DFT results

crystal  space group  system  method  remark  result  measured
gamma-TiCu  P4/nmm  -2.4% biaxial strain in the (100) plane  PET-OMAD-S (machine-learned potential)  -  V/N 13.6 Å³ per atom  unstrained TiCu (P4/nmm): volume = 14.22 Å³/atom (diffraction)
Fe3InSn2  P6/mmm, #191  -  MACE-MPA-0 (machine-learned potential)  not the ground state; without LO-TO splitting  top zone-centre optical mode 178 1/cm  -
Sc2SbTe  R-3m, #166  -  HSE06  -  V/N 25.2 Å³ per atom  -
LiSrCuF6  P312  +0.75% uniaxial strain along [1-100]  PBEsol  without LO-TO splitting  top zone-centre optical mode 495 1/cm  -
GaAl4P5  Imm2  -  PET-MAD-S 1.6 (machine-learned potential)  -  formation enthalpy -0.69 eV atom⁻¹  -
Al2BiSe  R-3m, #166  -  PBEsol+SOC  doubtful  average Fermi velocity 8.679 10⁵ m/s  -
Ni4N  Pm-3m  -1.2% biaxial strain in the (001) plane  PBEsol+DMFT  -  computed bandgap energy 0.00 eV  -
NbPt2Se3Te3  P3m1  -  HSE06+D3(BJ)  -  DOS within ~0.2 eV of E_F 0.292 states/eV per atom  -